We ran SevenNet-0 (machine-learned potential) on HfTiSnSiO$_8$ (space group I$\bar{4}$m2) and found that its volume is 11.6 Å³ per atom.
When a 2D form of W$_3$S$_4$Se$_2$ (-3% uniaxial strain along the shortest lattice vector) is calculated with PBEsol, the energy relative to the unstrained cell is 12.89 meV/atom and the uniaxial stress, positive in tension is -4.815 N/m.
When W$_4$S$_3$Se$_4$Te (space group Cm) (ε_[010] = +0.8%, uniaxial) is calculated with GFN1-xTB (tight binding) (remark: doubtful: it relaxed to a cell whose proportions differ from the given one's by over 8%), the hole mass (harmonic mean over directions) is 0.729 m_e, the energy relative to the unstrained cell is 0.679 meV/atom and the uniaxial stress, positive in tension is 1.476 GPa.
When Sn$_2$PtS$_5$Se (space group P3m1) (ε_[0001] = -0.5%, uniaxial) is calculated with LDA, the mean electron effective mass is 0.35 electron masses.
We ran PBE on orthorhombic TaNi$_3$ (ε_[001] = +1.5%, uniaxial) and found that its density of states within about 0.2 eV of the Fermi level is 0.625 states/eV per atom, its energy relative to the unstrained cell is 2.038 meV/atom and its uniaxial stress, positive in tension is 3.651 GPa.
When FeCoPdNi (space group Pmmm) (ε_[100] = -2%, uniaxial) is calculated with PBEsol, the density of states within about 0.2 eV of the Fermi level is 0.707 states/eV per atom, the spin polarisation near the Fermi level is -59.34 %, the largest spin moment on one atom is 2.836 μB, the energy relative to the unstrained cell is 1.908 meV/atom and the uniaxial stress, positive in tension is -2.670 GPa.
Measurements on Si0.5Ge0.5 (diamond-type random alloy, Fd-3m) find a highest zone-centre phonon of 490 cm⁻¹ (film, 300 K, Raman scattering). When wurtzite SiGe (+2.4% biaxial strain parallel to (0001)) is calculated with vdW-DF-cx (remark: without LO-TO splitting), the highest zone-center phonon frequency is 389 cm⁻¹.
When MgSiN2 (wurtzite-derived orthorhombic, Pna21) is measured, the highest zone-centre phonon is 1026 cm⁻¹ (powder, Raman). When MgSiN$_2$ (space group P3m1) is calculated with MACE-MPA-0 (machine-learned potential) (remark: without LO-TO splitting), the highest zone-center phonon frequency is 1022 cm⁻¹.
We ran PET-MAD-S 1.6 (machine-learned potential) on Ba$_4$PbTi$_5$O$_{15}$ (space group P4/mmm) (+1.5% biaxial strain parallel to (001)) and found that its energy relative to the unstrained cell is 5.594 meV/atom and its mean in-plane stress, positive in tension is 4.607 GPa.
When LaYSc$_2$O$_6$ (space group P4/mmm) is calculated with r²SCAN, the formation energy is -3.54 eV per atom.
We ran SevenNet-l3i5 (machine-learned potential) on MgCdZnO$_3$ (space group P$\bar{3}$m1) (+1% biaxial strain parallel to (11$\bar{2}$0)) and found that its energy relative to the unstrained cell is 1.678 meV/atom and its mean in-plane stress, positive in tension is 2.410 GPa.
When Sn4S7Te (space group P3m1) (+1.5% biaxial strain in the (0001) plane) is calculated with r2SCAN+D3(BJ), the lattice constant a is 3.760 Å, the lattice constant c is 24.04 Å, the density is 4.667 g/cm³, the mean distance to the nearest neighbour is 2.623 Å, the shortest distance from Te to its first shell of neighbours is 2.893 Å and the longest distance from Te to its first shell of neighbours is 2.893 Å.